Calculated properties

LDA gives Na2H2OTe in Pm a formation energy of -0.96 eV/atom.

LAK gives AgCu₂TaTi in #107 a formation energy of 0.18 eV/atom.

PET-OMat-S+D3(BJ) (machine-learned potential) gives tungsten disulfide in #194 (-1% (0001) biaxial strain) an energy relative to the unstrained cell of 3.053 meV/atom and a mean in-plane stress, positive in tension of -2.833 GPa.

CHGNet 0.3.0 (machine-learned potential) predicts that Ga2S3 in R-3c (+2.4% biaxial strain in the (0001) plane) (remark: without LO-TO splitting) has a highest zone-center phonon frequency of 300 cm-1. As measured, unstrained Ga2S3 (Cc) has a highest zone-centre phonon of 407 cm⁻¹ (powder, Raman scattering).

PET-MAD-S 1.6+D3(BJ) (machine-learned potential) predicts that CaSSeZn in #156 has a formation energy of -1.43 eV/atom.

PBE gives Ag₃Pd₃Sn₂ in #25 a longest distance from Ag to its first shell of neighbours of 3.051 Å.

r2SCAN gives Nb₂O₁₀TaV in #6 (under an applied pressure of 1.5 GPa) a volume of 13.1 Å³/atom.

PBEsol gives BaO₆SrZr₂ in #123 (+0.75% (001) biaxial strain) (remark: doubtful) a hole mass (harmonic mean over directions) of 1.236 m_e.